First-principles data

[PBE] 2H-aluminum nitride, uniaxial [0001] strain of +1.6% (remark: without LO-TO splitting): highest Γ-point phonon frequency = 693 1/cm [lab value: AlN (F-43m): highest zone-centre phonon = 646 cm⁻¹ (film, infrared spectroscopic ellipsometry)]
[PBE] TiSiC2 (space group P3m1), -0.8% uniaxial strain along [1-100]: strain energy = 0.674 meV/atom, uniaxial stress σ (positive in tension) = -2.224 GPa
[LDA] trigonal Ge5Si3 (space group P3m1), (0001) in-plane biaxial strain of +0.5%: lowest Γ-point phonon frequency excluding acoustic modes (imaginary reported as negative) = 55.88 1/cm
[PBEsol] trigonal YAlN2 (space group P3m1): bulk modulus B = 138 GPa
[PBE] NaCl-type tungsten mononitride: V/N = 10 Å^3/atom [lab value: WN (P-6m2): volume = 10.23 Å³/atom (diffraction)]
[PBE] orthorhombic Pb2SnTiO6 (space group Pmm2): V/N = 14 Å^3/atom
[rSCAN] monoclinic Zn4Se2STe (space group Pm), (010) in-plane biaxial strain of +0.75%: computed minimum direct energy gap = 1.212 eV
[PBE+D3(BJ)] InAlPSb (space group P3m1): bulk modulus B = 58 GPa
[GFN1-xTB (tight binding)] W4S3Se5 (space group Cm), +1.5% biaxial strain in the (100) plane, other dimensions held: conduction-band effective mass = 0.67 mₑ
[PBE] trigonal Ag2Sn3 (space group P-3m1): N(E) within ~0.2 eV of E_F = 0.447 states/eV per atom
[PBE] rhombohedral NaHNb2O6 (space group R3) (remark: doubtful): conduction-band effective mass = 1.10 mₑ
[rigid-ion Morse (force field)] trigonal MgZnO2 (space group P3m1), (0001) in-plane biaxial strain of -0.8%: strain energy = 0.770 meV/atom, average in-plane stress (tensile positive) = -1.319 GPa